Simulation summary

[DFT-PBEsol] tetragonal ScTaO4 (scandium tantalum oxide) (space group I41md, No. 109), (110) slab, slab thickness = 4.8 Å: ionization potential = 7.98 eV
[PBE+D3(BJ)] 1T-TiSe2, atomically thin sheet, number of layers: 5: DOS within ~0.2 eV of E_F = 0.311 states/eV per atom
[HSEsol] LiGaTe2 (lithium gallium telluride), thin (11-20)-oriented layer, ≈11-Å-thick layer with the outermost Te substituted by S, indices in the ordered crystal's lattice basis: electron affinity χ = 4.26 eV
[DFT-r2SCAN] CaCo2As2 (space group I4/mmm) (remark: doubtful: it includes the strain energy of another functional's geometry): E_form = -0.63 eV per atom
[HSE06@PBE] PtS2 (platinum sulfide), V(Pt) (q = 0) defect in a sheet, with +2% equibiaxial in-plane strain applied to a 36-atom cell: electron affinity χ = 4.79 eV
[DFT-r2SCAN] monoclinic Rb6ClBr5 (space group C2/m, No. 12): a-axis length = 11.61 Å, lattice constant b = 8.197 Å, length of lattice vector c = 9.154 Å, density ρ = 3.811 g/cm3, mean NN distance = 3.519 Å, average distance between Cl and its 8 nearest neighbours = 3.524 Å
[DFT-PBEsol] CsCl-type FeRh (110) surface, slab thickness = 6.3 Å: total magnetic moment per atom = 2.11 μB per atom
[PBE+D3(BJ)] trigonal Ga6PAs5 (space group P3m1, No. 156), V(As) (q = 0) defect (site 1 of 5), 36-atom supercell, referenced to the pure elements (remark: doubtful: it includes the strain energy of another functional's geometry): defect formation energy = 2.88 eV
[DFT-PBE] Li2MnCoP2 (space group P-4m2): DOS within ~0.4 eV of E_F = 0.523 states/eV per atom
[DFT-PBEsol] hexagonal Ti5Ge3 (titanium germanide) (space group P63/mcm, No. 193), substitutional vanadium on the Ti site (8-fold site), 10% V doping: a-axis length = 7.473 Å, length of lattice vector c = 5.109 Å, mean dopant-site bond length (CN = 8) = 2.597 Å, relative change in volume per atom = -1.525 %
[DFT-PBE] orthorhombic intermetallic TiAl (space group Amm2, No. 38): density ρ = 3.787 g/cm3, mean NN distance = 2.740 Å, a-axis length = 4.489 Å, lattice constant b = 8.291 Å, length of lattice vector c = 5.290 Å, average distance between Ti and its 12 nearest neighbours = 2.867 Å; vs experimental value: TiAl (P4/mmm): density = 3833 kg/m³, or 3.833 g/cm³ (alloy with 0.5% Cr)
[PBE+D3] rhombohedral Sb2Te3 (space group R-3m, No. 166), atomically thin sheet, 1 ML: electron affinity χ = 4.21 eV
[DFT-r2SCAN] NbIrSi (space group Pnma): a-axis length = 6.439 Å, lattice constant b = 3.790 Å, length of lattice vector c = 7.287 Å, density ρ = 11.70 g/cm3, mean NN distance = 2.495 Å, shortest interatomic distance d_min = 2.403 Å; vs experimental value: a = 6.413, b = 3.795, c = 7.277 Å (diffraction, on the paper's own axes)
[PW91] tetragonal ordered Ge0.5Si0.5O2 (space group P-421m, No. 113), V(Si) (q = 0) defect, 24 atoms per supercell (remark: doubtful: the moment doesn't fit the electron count, so bands are partly filled on this k-mesh): total spin moment m_s of the cell = 3.657 Bohr magnetons, maximum atom-resolved spin moment = 0.579 Bohr magnetons
[DFT-PBEsol] InGaO3 II, V(Ga) (q = 0) defect, 30-atom supercell, referenced to the pure elements: defect formation energy = 9.66 eV
[DFT-r2SCAN] AgMg2 (space group P63/mmc): E_form = 0.20 eV per atom